InAl5N5Sb in P3m1
functional: PBEsol
density ρ: 4.569 g/cm^3
mean nearest-neighbor separation: 1.987 angstrom
a-axis lattice constant: 3.168 angstrom
c lattice constant: 18.46 angstrom
mean distance d_avg of the 3 nearest atoms from the Sb site: 3.075 angstrom

rutile chromium dioxide in P42/mnm, -0.8% biaxial strain in the (110) plane
functional: PBE
net spin moment: 0.67 μB/atom
experiment: unstrained CrO2 (rutile, P42/mnm): saturation moment per atom 0.67 μB (magnetization)

BaAgBi in P63/mmc, at 1 GPa
functional: r2SCAN
a-axis lattice constant: 4.956 angstrom
c lattice constant: 9.190 angstrom
density ρ: 7.716 g/cm^3
mean nearest-neighbor separation: 3.131 angstrom
minimum first-shell distance around Bi: 2.861 angstrom
longest Bi bond length in the first coordination shell: 2.861 angstrom
experiment: BaAgBi (P63/mmc) at ambient pressure: a = 4.953, c = 9.146 Å

Zr4Ge3Sn in P3m1, +2.4% biaxial strain in the (0001) plane
functional: PET-OMat-S (machine-learned potential)
strain energy: 8.338 meV per atom
mean in-plane stress σ_∥ (positive = tensile): 2.522 GPa

KCu3MnS4 in P-43m, +1.5% biaxial strain in the (001) plane
functional: PW91
theoretical bandgap: 0.00 eV

CrNbCSi in R3m, -0.8% biaxial strain in the (0001) plane
functional: PBE
net spin moment: 0.13 μB/atom

RbNaO8I2 in R3m
functional: PBE0@PBE
theoretical direct gap E_g,dir: 5.211 eV

W2GeSi3 in Pm
functional: SevenNet-l3i5 (machine-learned potential)
remark: without LO-TO splitting
highest optical phonon frequency at Γ: 465 cm⁻¹

Ru2NiCu2 in Immm
functional: SevenNet-0 (machine-learned potential)
remark: doubtful: it relaxed to a cell whose proportions differ from the given one's by over 8%
lowest zone-center optical phonon frequency (negative if imaginary): 28.32 cm⁻¹

La2ScTiO6 in Fm-3m
functional: LAK
mean atomic volume: 13.2 Å3/atom

Ni2TeO in P4/mmm
functional: PBE
remark: not the ground state
theoretical bandgap: 0.00 eV

BiAl3O6 in Pm
functional: PBE
remark: doubtful: the gap is so narrow that the bands may be inverted
directionally averaged hole effective mass (harmonic mean): 3.255 m_e

rock-salt SrSe in Fm-3m, at 2 GPa
functional: r2SCAN
theoretical bandgap: 2.56 eV
experiment: SrSe (NaCl type, Fm-3m) at ambient pressure: optical gap 3.73 eV (300 K, absorption edge)

rock-salt CrN in Fm-3m
functional: MACE-MPA-0 (machine-learned potential)
remark: not the ground state
mean atomic volume: 8.7 Å3/atom
experiment: volume 8.92 Å³/atom (diffraction)

SrBaTi2O6 in P4/mmm, +1% biaxial strain in the (001) plane
functional: PBE0
theoretical bandgap: 3.99 eV
experiment: Ba0.5Sr0.5TiO3 (alloy, Pm-3m): optical gap 3.05 eV (film, spin-coated at 5500 rpm on Si(100), annealed 850 C, reflectance Tauc plot)

quartz (silica) in P3221, -1.2% biaxial strain in the (10-10) plane
functional: non-SCC DFTB (tight binding)
mean atomic volume: 12.0 Å3/atom
experiment: unstrained SiO2 (P3121): volume 12.58 Å³/atom (diffraction)